First-principles data

We ran r2SCAN meta-GGA on a molybdenum substitutional on germanium in quartz-type GeO2 (1 in every 9 substituted) (remark: doubtful: differences from other cells or methods may come from unequal k-meshes, smearings or other settings) and found that its largest single-site spin moment (m_max) is 1.113 Bohr magnetons. When Ru3PtGeSi3 (P4mm) is calculated with HSE06 hybrid DFT (remark: doubtful: it includes the strain energy of another functional's geometry), the formation energy per atom is -0.54 eV/atom. We ran BEEF-vdW on IrIn5 (I4/mcm) (remark: doubtful: it includes the strain energy of another functional's geometry) and found that its formation energy per atom is -0.03 eV/atom. We ran HSE06 hybrid DFT on La3RuTe (C2/m) and found that its electronic density of states near the Fermi level (within about 0.2 eV) is 0.518 states/eV per atom. We ran GGA-PBEsol on Rb2NaLiTe2 (P-4m2) and found that its Hill-averaged shear modulus G_H is 9.57 GPa, its aggregate Young's modulus Y (VRH) is 24.49 GPa, its single-crystal elastic constant C11 is 33.38 GPa, its single-crystal elastic constant C12 is 9.08 GPa, its single-crystal elastic constant C13 is 13.74 GPa and its single-crystal elastic constant C33 is 26.81 GPa. We ran GGA-PBEsol on GaAl4P4As (Cm) (remark: without LO-TO splitting) and found that its maximum zone-center phonon frequency (no LO-TO splitting) is 435 cm⁻¹. When AgFeZr2F11 (C2/m) is calculated with mBEEF, the largest single-site spin moment (m_max) is 3.745 Bohr magnetons. We ran r2SCAN meta-GGA on a (10-11)-oriented lonsdaleite Si surface (H-capped slab of thickness 10.3 Å) and found that its calculated E_gap is 1.05 eV. In the lab, bulk Si (4-layer polytype, P63/mmc) shows a band gap of 1.2 eV (optical transmission). We ran HSE12s on a neutral vacant tantalum site (site 2 of 2) in HfTa4Nb2C7 (C2/m) (supercell size: 28 atoms) and found that its electronic density of states near the Fermi level (within about 0.4 eV) is 0.209 states/eV per atom. When Sr2ScO3Cl (P4/nmm) is calculated with HSE06 hybrid DFT, the atomic volume is 16.9 Å^3/atom. When GaAl2P2As (I-4m2) is calculated with r²SCAN+rVV10, the formation energy per atom is -0.61 eV/atom. We ran r²SCAN+SOC on a silver substitutional on zinc in Ru2ZnAl3 (P4/mmm) (1 in every 4 substituted) (remark: doubtful) and found that its electronic density of states near the Fermi level (within about 0.4 eV) is 0.288 states/eV per atom. When a tantalum substitutional on zirconium in MgZrRhIn (F-43m) (1 in every 16 substituted) is calculated with DFT-LDA (remark: doubtful: it includes the strain energy of another functional's geometry), the substitution energy E_sub is 1.51 eV. When the (001) surface of Au2Pd3Sn2 (C2/m) (19.6 Å film) is calculated with HSE06 hybrid DFT, the electronic density of states near the Fermi level (within about 0.2 eV) is 0.308 states/eV per atom. When Hf3Zr3FeSn2 (P-62m) is calculated with GGA-PBEsol, the formation energy per atom is -0.39 eV/atom. We ran GGA-PBEsol on a silver substitutional on copper (4-fold site) in La2PdCu3Al4 (C222) (1 in every 9 substituted) and found that its electronic density of states near the Fermi level (within about 0.4 eV) is 0.661 states/eV per atom. When Li6Be3SiGe2 (Imm2) is calculated with r2SCAN meta-GGA, the hole conductivity effective mass (directional harmonic mean) is 0.117 m₀, the Hill-averaged shear modulus G_H is 59.93 GPa, the aggregate Young's modulus Y (VRH) is 136.4 GPa, the largest normal-mode wavenumber at the simulation cell's Brillouin-zone center is 504.8 cm⁻¹, the formation energy referenced to the F-43m phases of Li2BeSi and Li2BeGe is -0.067 meV per atom and the Poisson's ratio ν_H in the Hill approximation is 0.138. When a (100)-oriented SrZnGa surface (Imm2) (9.2 Å thick layer) is calculated with optB88-vdW, the electronic density of states near the Fermi level (within about 0.2 eV) is 0.559 states/eV per atom. We ran HSE06 hybrid DFT on a (110)-oriented SrGeN2 surface (I-42d) (6.0 Å thick layer) and found that its conduction band minimum below the vacuum level is 1.80 eV. When an iridium substitutional on calcium in K2NiF4-type Ca2SiO4 (1 in every 10 substituted) is calculated with vdW-DF-cx, the M_tot per cell is 1 Bohr magnetons and the largest single-site spin moment (m_max) is 0.772 Bohr magnetons. When Co6Pd2Ni (C2/m) is calculated with r2SCAN meta-GGA, the magnetic moment is 1.39 μB per atom. We ran HISS on a (010)-oriented Sn5S6 surface (C2/m) (11.2 Å thick layer) and found that its calculated lowest direct bandgap is 1.267 eV. When BaVAsO6 (P312) is calculated with WC (remark: doubtful: it includes the strain energy of another functional's geometry), the formation energy per atom is -2.13 eV/atom. We ran HSE06 hybrid DFT on a niobium substitutional on tantalum (site 1 of 2) in TiTaC (R3m) (1 in every 8 substituted) and found that its electronic density of states near the Fermi level (within about 0.4 eV) is 0.444 states/eV per atom. When LaPd4Sn2 (P4_2/mnm) is calculated with BEEF-vdW (remark: doubtful: it includes the strain energy of another functional's geometry), the formation energy per atom is -0.63 eV/atom. We ran r2SCAN meta-GGA on a tin substitutional on zinc in AuCu3Zn4 (P4/mmm) (1 in every 16 substituted) and found that its cell length a is 4.012 angstrom, its c-axis lattice parameter is 6.756 angstrom, its average nearest-neighbor distance at the 13-coordinate dopant site is 2.807 angstrom and its volumetric strain based on volume per atom is 2.332 %. When a neutral vacant hafnium site (site 1 of 7) in Hf7TaC6N2 (Cm) (48-atom supercell, referenced to the pure elements) is calculated with r²SCAN-L (remark: doubtful: it includes the strain energy of another functional's geometry), the E_f is 5.44 eV. When the (10-11) surface of V7Co6 (R-3m) (4.0 Å film) is calculated with r²SCAN+rVV10, the electronic density of states near the Fermi level (within about 0.2 eV) is 1.587 states/eV per atom. When Sb substituting for Ta in TaSi4C5 (P3m1) (1 in 4) is calculated with PET-OMat-S (machine-learned potential), the substitution energy E_sub is 3.14 eV. We ran GGA-PBEsol on an arsenic substitutional on germanium (site 1 of 3) in La2Ni3AlGe4 (C222) (1 in every 12 substituted) and found that its electronic density of states near the Fermi level (within about 0.4 eV) is 0.426 states/eV per atom. We ran OFR2 on a neutral vacant gallium site (site 3 of 3) in Ir6CoGa5 (Immm) (supercell size: 24 atoms) and found that its electronic density of states near the Fermi level (within about 0.4 eV) is 0.492 states/eV per atom, its spin polarisation of the electronic states near the Fermi level is -11.10 %, its M_tot per cell is 4.163 Bohr magnetons and its largest single-site spin moment (m_max) is 1.700 Bohr magnetons. We ran r2SCAN meta-GGA on a (010)-oriented RuSbAs surface (P2_1/c) (12.8 Å thick layer) and found that its conduction band minimum below the vacuum level is 4.80 eV.